orthorhombic Ga₂B₂N₃As in Pmm2 (on the lattice of Al2B2N3As) was studied in r2SCAN+rVV10, where its theoretical Eg (direct) equals 1.519 eV.
Within r2SCAN meta-GGA, B1 NbC (-4.5% biaxial strain in the (111) plane) is found to have a theoretical band gap Eg of 0.00 eV. In the lab, unstrained NbC (Fm-3m) shows a band gap of 0 eV (a metal, no gap).
Within r2SCAN meta-GGA, BiSbSe3 in Cc (remark: doubtful: it relaxed to a cell whose proportions differ from the given one's by over 8%) is found to have an enthalpy of formation of -0.28 eV/atom.
Within r2SCAN meta-GGA, cubic Ba₂ZrTiO₆ (barium zirconium titanium oxide) in Fm-3m (-1% biaxial strain in the (001) plane) is found to have a mean atomic volume of 13.6 Å3/atom.